Simulation summary

Zn2Ni9Nb [P4/mmm] by DFT-PBE => largest spin moment on one atom 0.375 μB
Ni3HgRb4F12 [R-3m] by DFT-r2SCAN => largest spin moment on one atom 1.740 μB
CeB6 [Pm-3m], +0.5% uniaxial strain along [111] by PBEsol+D3(BJ) => largest spin moment on one atom 0.525 μB, energy relative to the unstrained cell 0.138 meV/atom, uniaxial stress, positive in tension 0.967 GPa; vs measured: unstrained CeB6 (CaB6 type, Pm-3m): ordered moment = 0.7 μB (for Ce, 1.3 K)
Ni2Ca5Sb6 [Pbam] by DFT-PBE => largest spin moment on one atom 0.000 μB
MnSiN2 [Pna21], +1% biaxial strain in the (010) plane by LAK => largest spin moment on one atom 4.301 μB
Mn2Cd3O5 [P-1] by PBE+U => largest spin moment on one atom 4.600 μB
Ti2MnCdO6 [R-3], R-3-ordered, unlike-pair fraction 100% by PBE+rVV10L+U => largest spin moment on one atom 4.595 μB
Re2O4Cl5 [P1], biaxially strained by +1.5% in the (001) plane, cell otherwise fixed by rev-vdW-DF2 => largest spin moment on one atom 0.708 μB, energy relative to the unstrained cell 0.107 meV/atom, mean in-plane stress, positive in tension 0.329 GPa
NiBaCsO3 [Cmce] by DFT-r2SCAN => largest spin moment on one atom 1.770 μB
calcite-type VBO3 by SCAN => largest spin moment on one atom 1.897 μB
EuH2 [P42/mnm] by DFT-PBEsol => largest spin moment on one atom 6.537 μB, energy relative to the Pnma structure 242.3 meV/atom
Ba2CoSO6 [C2] by PBE+U => largest spin moment on one atom 2.660 μB
VAgRbF6 [Imma] by DFT-r2SCAN => largest spin moment on one atom 1.240 μB
Cs2Co2Zn4O7 [P42/mnm] by DFT-r2SCAN => largest spin moment on one atom 2.560 μB
VTa2MoO8 [Cm], -0.5% isotropic strain within the (001) plane by DFT-r2SCAN => largest spin moment on one atom 1.634 μB
VCoAg2F7 [Imma] by DFT-r2SCAN => largest spin moment on one atom 2.770 μB
FeTlF4 [C2/c] by DFT-r2SCAN => largest spin moment on one atom 4.250 μB
Mn3Ba2As4 [I222] by DFT-PBE => largest spin moment on one atom 3.380 μB
SnCrPb [C222] by DFT-PBE => largest spin moment on one atom 3.200 μB
Ti2NbHfO8 [Cmmm] by DFT-PBEsol => largest spin moment on one atom 0.219 μB
Pb4Mn8Y3 [P63mc] by DFT-PBE => largest spin moment on one atom 3.250 μB
GdNaO2 [I41/amd] by DFT-r2SCAN => largest spin moment on one atom 6.863 μB
CrMoO3F2 [P21/m] by DFT-r2SCAN => largest spin moment on one atom 3.660 μB
MnBi2Se2Te2 [R3m], +2% biaxial strain in the (0001) plane by DFT (LDA) => largest spin moment on one atom 4.654 μB
MgMo [Pm-3m], constrained to the TiMg lattice by DFT-PBEsol (remark: doubtful) => largest spin moment on one atom 0.816 μB
ordered MnPS1.5Se1.5 [R3], +3% isotropic strain within the (0001) plane by DFT-PBE => largest spin moment on one atom 4.119 μB; vs measured: unstrained MnPS1.5Se1.5 (alloy, layered rhombohedral, MnPSe3 type, R-3): ordered moment = 4.37 μB (for Mn, 15 K, neutron magnetic PDF)
cubic CoLaO3 [Pm-3m], at 2.5 GPa by HSEsol (remark: doubtful) => largest spin moment on one atom 0.007 μB
Ta2CoO6 [P42/mnm], uniaxial ε_[100] = +1.5%, ε⊥ = 0 by RPBE => largest spin moment on one atom 2.599 μB
K2NiF4-type MnSr2O4, +2.25% shear, axes [100] and [001] by DFT (LDA) => largest spin moment on one atom 2.398 μB, energy relative to the unstrained cell 1.413 meV/atom, shear stress 1.663 GPa; vs measured: unstrained MnSr2O4 (K2NiF4 type, I4/mmm): ordered moment = 2.42 μB (for Mn, along c, neutron diffraction)
AgCr3V4O12 [P1] by DFT-r2SCAN => largest spin moment on one atom 3.010 μB
Cr11NaO17 [R3m] by PBE+U => largest spin moment on one atom 3.580 μB
MnSe [I-4m2] by DFT-r2SCAN => largest spin moment on one atom 4.322 μB